Crystal, Symmetry, Case, Method, Remark, Result, experiment
ordered In0.5Al0.25Ga0.25Sn2P, P-6m2, -, PBEsol, -, K_0 55 GPa, -
wurtzite CdS, P63mc, "(11-20)-oriented surface, 12.6 Å film", LDA, -, ionization energy 6.16 eV, CdS (P63mc): ionisation energy = 7.26 eV (photoemission)
FeCoSi4, R-3m, "(11-20)-oriented surface, 3.8 Å film", PET-OMat-S (machine-learned potential), -, surface energy 1.55 J/m², -
RbLuOS, R3m, "(11-20)-oriented surface, 7.4 Å film", PBE+D3(BJ), -, electron affinity (EA) 1.82 eV, -
ordered Ta0.5Nb1.5VC3, C2/m, -, PBEsol, -, K_0 318 GPa, -
CsLaSi4, C2221, -, PBE, -, electronic DOS in a window of about ±0.4 eV centered on the Fermi energy 0.312 states/eV per atom, -
ordered GeS0.5Se0.5, -, "two-dimensional crystal, under -1.2% of biaxial strain in its plane", PBE, -, ionization energy 4.55 eV, -
InGaO3, R3c, "(11-20) surface, 7.9 Å film", PBEsol, -, surface energy 1.27 J/m², -
K4ZnAsP, R3m, -, PBE, -, ρ 2.147 g cm⁻³; nearest-neighbor distance averaged over all atoms 2.888 angstrom; cell parameter a 5.732 angstrom; unit-cell parameter c 26.72 angstrom; average P nearest-neighbor distance 2.220 angstrom; average As nearest-neighbor distance 2.321 angstrom, -
WGeSi, -, "(110)-oriented slab, about 9 Å thick, with C for the outermost Ge", PBEsol, -, electron work function 4.44 eV, -
Hf3S4Se2, -, "neutral S antisite on the Se site (SSe) (site 1 of 2) in a sheet, 27-atom cell, from the pure elements", PBEsol, doubtful: it includes the strain energy of another functional's geometry, E_f -0.50 eV, -
CdZrCSe, P3m1, "(11-20)-oriented surface, 8.0 Å film", r²SCAN, doubtful: it includes the strain energy of another functional's geometry, surface energy -0.11 J/m², -
RhCuAl4, I422, "(100) surface, 6.0 Å film", r²SCAN, doubtful: it includes the strain energy of another functional's geometry, surface energy 1.62 J/m², -
oP10-CrB4, -, "(010)-oriented surface, 10.9 Å film", PBEsol, -, surface energy 4.49 J/m², -
BN, -, "(110)-oriented slab, about 8 Å thick, with Ga for the outermost B", PBEsol, -, nearest-neighbor distance averaged over all atoms 1.609 angstrom; z_max − z_min of the atomic positions 7.069 angstrom; nearest-neighbour separation between a substitutional atom and the host film 1.893 angstrom, -
Ti3Ta2NbC6, C2/m, -, PBE, -, calculated E_g 0.00 eV, -
ordered Mg0.25Cd0.75S0.5Te0.5, R3m, "(11-20)-oriented surface, 8.7 Å film", r²SCAN, -, ionization energy 5.85 eV, -
Ge3SSeTe, Cm, -, PBE, -, calculated minimum vertical band gap 0.605 eV, -
ordered Mg0.5Zn0.5O, P-4m2, -, PBEsol, -, cell parameter a 3.248 angstrom; unit-cell parameter c 4.482 angstrom, -
PtGe2, Pnnm, "(100)-oriented surface, 8.6 Å film", rSCAN, -, electronic DOS in a window of about ±0.2 eV centered on the Fermi energy 0.592 states/eV per atom, -
TiVO4, Cmmm, "(010)-oriented surface, 6.6 Å film", r²SCAN, -, ionization energy 5.75 eV, -
ordered AlAs0.25P0.5Sb0.25, Pmm2, -, PBE, doubtful, "relative permittivity ε_r (electronic contribution, averaged over directions) 9.645", -
B1 HfN, -, "neutral vacancy on the N sublattice (VN), 32-atom cell, N-rich", TPSS, doubtful: it includes the strain energy of another functional's geometry, E_f 3.30 eV, -
TaNbP2, Pc, "(010) surface, 14.1 Å film", PBEsol, -, electron work function 4.07 eV, -
InGaAl5As7, P1, "neutral As interstitial, 28-atom cell", PBE, -, largest host-atom relaxation distance 2.095 angstrom, -
ordered Mg0.25Cd0.5Zn0.25S, P3m1, -, GLLB-SC, -, harmonic average of the effective mass of holes over crystal directions 0.609 m_0, -
4H-SiC, P63mc, "neutral C vacancy (site 1 of 2), 72-atom cell", PBEsol, -, calculated width of the largest electronic gap close to E_F 1.299 eV; calculated occupied-unoccupied gap 0.000 eV, "undoped SiC (4H, P63mc): band gap = 3.26 eV (300 K)"
MnFe2Pt4Ni5, P4mm, "substitutional Au on the Ni site (AuNi) (next to 4 Fe, 4 Ni and 4 Pt), 20% Au", WC, -, electronic DOS in a window of about ±0.4 eV centered on the Fermi energy 0.879 states/eV per atom; spin polarisation of the electronic states near the Fermi level -40.08 %; net magnetic moment of the simulation cell (spin only) 13.64 Bohr magnetons; largest atomic spin magnetic moment 3.412 Bohr magnetons, -
ZrP2, Pnma, -, PBEsol, -, cell volume per atom 16.2 Å3/atom, volume = 16.69 Å³/atom (diffraction)
Zr2Au, I4/mmm, "(100)-oriented surface, 8.3 Å film", WC, -, electronic DOS in a window of about ±0.2 eV centered on the Fermi energy 1.051 states/eV per atom, -
InBAlAs3, Imm2, "(100)-oriented surface, 3.8 Å film", PET-OMat-S (machine-learned potential), -, surface energy 0.44 J/m², -
FeAsS, P21/c, "(010) surface, 11.2 Å film", PBEsol, doubtful, nearest-neighbor distance averaged over all atoms 2.190 angstrom; slab thickness between the outermost nuclei 9.926 angstrom; shortest interatomic distance 2.070 angstrom, -